Compound & Symmetry & System & Method & Remark & Volume [Å³ per atom] & experiment \\
\hline
ZnTiIr$_2$ & Fm$\bar{3}$m, No. 225 & under biaxial strain of -2.4% in the (111) plane & PET-OMAD-S (machine-learned potential) & - & 13 & - \\
Gd2EuO3 & Imm2 & +4.5% uniaxial strain along [100] & DFT-PBE & - & 20 & - \\
Mg$_3$ZnO$_4$ & P4/mmm, No. 123 & at p = 2.5 GPa & PBE+D3 & - & 9 & - \\
CdZnSSe & R3m & - & DFT-PBEsol & - & 24 & - \\
WNi & R$\bar{3}$m, No. 166 & - & EAM (force field) & - & 14 & - \\
BaSrTi$_2$O$_6$ (BST50) & R3m, No. 160 & - & rigid-ion Morse (force field) & doubtful & 12 & - \\
Hf3TiB4 & Cmmm & - & AM05 & - & 13 & - \\
Ti$_2$MoN$_3$ & P$\bar{3}$m1, No. 164 & - & PET-MAD-S 1.6 (machine-learned potential) & - & 10 & - \\
Mg2TlInH6 & P4/mmm & +1.2% biaxial strain in the (100) plane & PET-OMat-S (machine-learned potential) & - & 13 & - \\
Ta$_3$WN$_4$ & Imm2, No. 44 & under biaxial strain of -1% in the (010) plane & DFT-r2SCAN & - & 10 & - \\
SrBiSi$_2$ & P4/mmm, No. 123 & at p = 0.5 GPa & PET-OMat-S (machine-learned potential) & - & 24 & - \\
Cd$_5$ZnSSe$_5$ & Cm, No. 8 & ε_[010] = -1.2%, uniaxial & PET-OMat-S (machine-learned potential) & - & 28 & - \\
W$_2$SiGe & Pmmm, No. 47 & - & DFT-PBE & - & 15 & - \\
ScAlO3 & R3c & +1% biaxial strain in the (0001) plane & MACE-MPA-0 (machine-learned potential) & - & 10 & unstrained ScAlO3 (Pnma): volume 9.30 Å³/atom (283 K, diffraction) \\
monoclinic indium gallium aluminum nitride InGaAl2N4 & Cm & +0.8% biaxial strain in the (001) plane & PET-OMAD-S+D3(BJ) (machine-learned potential) & - & 12 & - \\
HgMgSe$_2$ & P3m1, No. 156 & - & DFT-PBE & - & 30 & - \\